Calculated properties

Crystal, Space group, Method, Result, expt.
Co2TeO6, P-31c, r2SCAN+U, density 6.03 g/cm³; energy above competing phases 51 meV/atom, -
scandium cobalt germanide (Sc2CoGe2), C2/m, r2SCAN meta-GGA, volume 17.0 Å³ per atom, -
KBi(SO4)2, R32, HSE06 hybrid DFT, energy of formation -1.56 eV per atom, -
tantalum cobalt boride (Ta3Co5B2), P4/mbm, r2SCAN meta-GGA, density 12.40 g/cm³; energy above competing phases 42 meV/atom; cohesive energy 6.36 eV/atom; states at Fermi level 0.46 per eV per atom, -
K3O(N3), P4/mbm, r2SCAN+rVV10, calculated least direct gap 1.37 eV, -
cesium lead tantalum oxide (Cs2PbTa2O7), R-3m, r2SCAN meta-GGA, volume 25.2 Å³ per atom, -
Fe-Co-Ni-Al compound FeCoNi2Al4, P4/mmm, r2SCAN meta-GGA, density 5.92 g/cm³; cohesive energy 4.65 eV/atom, -
PdPS, C2/c, HSE06 hybrid DFT, calculated least direct gap 2.12 eV, PdPS (Pbcn): band gap = 1.45 eV
lithium zinc arsenide (LiZnAs), P6_3mc, HSE06 hybrid DFT, calculated band gap 1.45 eV, LiZnAs (F-43m): band gap = 1.51 eV
Ce3V2N6, I4/mmm, r2SCAN meta-GGA, shear modulus 102 GPa; Young's modulus 255 GPa, -
Sc3CNF2, P2_1/m, r2SCAN+rVV10, calculated band gap 0.72 eV, -
nickel oxide (Ni7O8), C2/m, r2SCAN+U, energy of formation -1.11 eV per atom, -
Mn4Co8Sb3As, Pm-3m, r2SCAN meta-GGA, net moment 1.50 μB per atom, -
RbCd(CO3)F, P-6c2, r2SCAN meta-GGA, net moment 0.00 μB per atom, -
Ti(PO4)Cl, P4/nmm, r2SCAN+rVV10, density 2.94 g/cm³; energy above competing phases 9 meV/atom; cohesive energy 5.67 eV/atom, -
vanadium cobalt boride (V3CoB2), Amm2, r2SCAN meta-GGA, largest atomic moment 1.54 μB; magnetisation 0.42 T; size of the spin polarisation at Fermi level 44 %; lead of parallel spins over the best other order 464 meV per magnetic atom, -